Simulation summary

* B19 MoPt, under +3.6% shear between [010] and [001]: LDA calculated bandgap energy 0.00 eV
* ScGaN₂ (space group #166), +2% [0001] uniaxial strain, lateral dimensions fixed: r²SCAN+rVV10 calculated bandgap energy 1.82 eV
* Sc₂FeRuIn₂ (space group #38), +2.4% [100] uniaxial strain: SOGGA calculated bandgap energy 0.00 eV
* Mg4GeSe5 (space group I4/m), +1% biaxial strain in the (001) plane: HSE06 calculated bandgap energy 1.52 eV
* SrAg₄ (space group #139): HSE06 calculated bandgap energy 0.00 eV
* KCdYF₆ (space group #149): DSH calculated bandgap energy 11.48 eV
* K₃AgO₂ (space group #72): HISS+SOC calculated bandgap energy 3.65 eV
* NbNi₂Ga (space group #123): HSE06 calculated bandgap energy 0.00 eV [experimental value: NbNi2Ga (Fm-3m): band gap = 0 eV (a metal, no gap)]
* Ba₂LaSbO₆ (space group #148): r2SCAN calculated bandgap energy 4.84 eV
* As₃PTe₆ (space group #6): HSE06+D3(BJ) calculated bandgap energy 0.18 eV
* WMoSn (space group #139), external pressure of 4.5 GPa: HSE06 calculated bandgap energy 0.00 eV
* Al₄AsSb₃ (space group #25): r²SCAN50 calculated bandgap energy 3.42 eV
* Ti₃Si (space group #139), constrained to the Ti₃Ge lattice: HSE06 calculated bandgap energy 0.00 eV
* AlInO₃ (space group #194): TASK calculated bandgap energy 2.95 eV
* HfZrTiS₆ (space group #8): HSEsol+SOC calculated bandgap energy 1.20 eV
* Sc₂PdAg (space group #225): N12-SX calculated bandgap energy 0.00 eV
* orthorhombic LaYO₃ (space group #62), external pressure of 9 GPa: LDA calculated bandgap energy 4.69 eV
* AlCoB (space group #129): MS-PBEl calculated bandgap energy 0.00 eV
* RbScO2 (space group I-42d), at 3 GPa: LDA calculated bandgap energy 3.66 eV
* TaMo₅ (space group #10), -1% [100] uniaxial strain: HSE06 calculated bandgap energy 0.00 eV
* CsRb₂InBr₂Cl₂ (space group #10): HSE06 calculated bandgap energy 4.28 eV
* TiAg (space group #51), ε_biax = +2.4% in the (010) plane, all other strains zero: HSE06 calculated bandgap energy 0.00 eV
* VSe₂ (space group #160): HSE06+D3(BJ) calculated bandgap energy 0.57 eV
* MgZn₄Te₅ (space group #82): B3PW91 calculated bandgap energy 2.65 eV
* Y2InSbTe6 (space group Cm): HSE06+D3(BJ) calculated bandgap energy 0.70 eV
* NaBrF2 (space group P63/mmc), at 4 GPa: GW (G₀W₀@r²SCAN) calculated bandgap energy 5.17 eV
* HfSnS2Te2 (space group P3m1): TM calculated bandgap energy 0.00 eV
* Ga₂AlP₂As (space group #119): HSE06 calculated bandgap energy 2.14 eV
* HgGa4Bi4Te (space group R3m), on the lattice of HgGa4Sb4Te: vdW-DF-cx calculated bandgap energy 0.00 eV
* Nb₅Ru (space group #123), -0.8% [100] uniaxial strain: r²SCAN+rVV10 calculated bandgap energy 0.00 eV
* HfSnPtSe6 (space group R3), at 1.5 GPa: HSE06+D3(BJ) calculated bandgap energy 0.88 eV
* Cd₃Zn₂STe₄ (space group #8): r²SCAN+SOC calculated bandgap energy 1.00 eV